Calculated properties

Compound & Space group & Case & expt. & Method & Remark & Result \\
\hline
cubic Sn2Cu & Fm-3m & (1 1 1) facet, 14.8-Å-thick slab & - & PBEsol & doubtful & density of states within about 0.2 eV of the Fermi level 0.473 states/eV per atom \\
orthorhombic CuMgCa & Pbcm & (1 0 0) facet, 17.1-Å-thick slab & - & HSEsol & - & work function 2.9 eV \\
monoclinic ZnY2GeN4 & Pm & substitutional As on the N site (next to 2 Ge), 1/16 substitution & - & LDA & doubtful: it includes the strain energy of another functional's geometry & substitution energy -0.9 eV \\
Ga3PtBa & - & film with its surfaces parallel to the (100) planes, thickness of about 11 Å, with substitution of the outermost Ga by In & - & PBEsol & - & work function 3.6 eV \\
hexagonal PbHf2C & P6_3/mmc & (11-20) facet, 5.0-Å-thick slab & - & r²SCAN+rVV10+SOC & - & density of states within about 0.2 eV of the Fermi level 0.617 states/eV per atom \\
tetragonal Ru2Ge3 & I4/mmm & - & Ru2Ge3 (Pbcn): volume 15.11 Å³/atom (diffraction) & PET-OMat-S (machine-learned potential) & - & volume 15 Å³ per atom \\
orthorhombic Cu3BaO4 & Cmmm & substitutional Li on the Cu site (site 1 of 2), 16.7% Li substitution & - & PBEsol+DMFT & - & largest lasting moment of a d shell in the paramagnet 0.731 μB; largest instantaneous moment of a d shell 0.913 μB \\
monoclinic In2Se2S3 & C2/m & - & - & SevenNet-l3i5+D3(BJ) (machine-learned potential) & doubtful: the cell and its end members may not have kept one structure & energy of mixing from In2Se5 and In2S5 in the C2/m structure -9.556 meV/atom \\